DFT results

According to DFT-r2SCAN, Zr2InN [P63/mmc] (+1% uniaxial strain along [0001], other dimensions held) has a mean nearest-neighbour (NN) spacing of 2.495 angstrom, a shortest bond length from Zr to its first coordination sphere of 2.279 angstrom and a maximum first-shell Zr–neighbour separation r_max of 2.279 angstrom.
In experiments on NiSi (Pnma), the Young's modulus is 132 GPa (average in polycrystalline thin film). According to DFT-PBEsol, NiSi [No. 12] has a density of states within about 0.2 eV of the Fermi energy of 0.321 states/eV per atom, a Hill-averaged shear modulus G_H of 91.92 GPa, a Young's modulus (Voigt–Reuss–Hill average) of 238.1 GPa, a Hill-averaged Poisson ratio of 0.295, a longitudinal wave velocity of the polycrystalline aggregate of 7.203 km/s and a polycrystalline shear wave velocity of 3.882 km/s.
At the r2SCAN+D3(BJ) level, C₁₀H₈N₂S [No. 2] (external pressure of 3 GPa) shows a CBM effective mass of 2.35 m0.
In experiments on unstrained PrRbS2 (R-3m), a = 4.221, c = 22.897 Å. According to DFT-PBEsol, PrRbS₂ [No. 166] (+0.75% biaxial strain parallel to (0001)) has a lattice parameter a of 4.180 angstrom.
According to DFT-r2SCAN, Cr₃Ti₃CN₅ [No. 156] has a magnetization M of 0.7 μB/atom.
At the MACE-MPA-0 (machine-learned potential) level, SrPtGe2 [R-3m] shows a stiffness matrix element C44 of 32.34 GPa, a Hill-averaged Poisson ratio of 0.343, a longitudinal wave velocity of the polycrystalline aggregate of 3.531 km/s, a polycrystalline shear wave velocity of 1.726 km/s and a Debye temperature from elastic constants of 205.1 K.
At the DFT-PBEsol level, Ga3AsTe3 [R3m] shows a density of 6.006 g/cc, a mean nearest-neighbour (NN) spacing of 2.840 angstrom, a lattice parameter a of 10.01 angstrom, a lattice parameter c of 6.369 angstrom and a mean Ga-site bond distance (CN = 14) of 3.545 angstrom.
According to DFT (LDA), Ni₄PdCo₂Fe [No. 115] has a density of states within about 0.2 eV of the Fermi energy of 1.173 states/eV per atom, a spin polarization P close to the Fermi level of -65.35 % and a max. atomic spin moment m_s of 2.561 Bohr magnetons.